Formula  Space group  Case  Theory  Remark  Result  expt.
rhombohedral ScGaN2  R-3m, rhombohedral  lattice fixed to that of ScAlN2  mBJ  -  electron effective mass m* 0.60 m_e  -
tetragonal B2AsSb  P-4m2, tetragonal  -  RPBE+D3  -  cell volume per atom 16 A^3/atom  -
monoclinic Mg2Cd2SeTe3  Cm, monoclinic  -  HSE06@PBE  -  computed bandgap 2.0 eV  -
monoclinic CdSnGe2O7  C2, monoclinic  -0.8% (001) biaxial strain  DFT-r2SCAN  -  cell volume per atom 13 A^3/atom  -
monoclinic Cd5Zn5S2Te8  Cm, monoclinic  +2% (100) biaxial strain  DFT (LDA)  -  electron effective mass m* 0.07 m_e  -
PtNi  P-6m2  -  DFT-PBEsol  -  magnetic moment per atom 0.5 μB per atom  PtNi (disordered, Fm-3m): saturation moment per atom = 0.25 μB (disordered, vibrating sample magnetometer)
tetragonal InSb  P4/mmm, tetragonal  -  DFT-PBE  without LO-TO splitting  maximum zone-center phonon frequency (no LO-TO splitting) 80 1/cm  InSb (zinc blende, F-43m): highest zone-centre phonon = 180 cm⁻¹ (Raman spectroscopy)
hexagonal Ta2Ti3Si  P6_3/mmc, hexagonal  -  PET-OMat-S (machine-learned potential)  doubtful: it relaxed to a cell whose proportions differ from the given one's by over 8%; without LO-TO splitting  maximum zone-center phonon frequency (no LO-TO splitting) 451 1/cm  -
orthorhombic NbRu  Cmmm, orthorhombic  -  revPBE  -  electronic DOS in a window of about ±0.2 eV centered on the Fermi energy 1.209 states/eV per atom; mean carrier speed at the Fermi energy 4.520 10⁵ m/s  -
cubic BaZrO3  Pm-3m, cubic  -1.5% (001) biaxial strain  GW (G₀W₀@PBEsol)  -  computed bandgap 4.7 eV  unstrained BaZrO3 (cubic perovskite, Pm-3m): band gap = 4.76 eV (UV-visible transmittance)
Al2SeS  P-6m2  +1.5% biaxial strain in the (0001) plane  PBE+D3(BJ)  -  computed bandgap 1.2 eV  -
monoclinic In3AlAs4  Cm, monoclinic  -  PBE0  -  computed bandgap 1.6 eV  -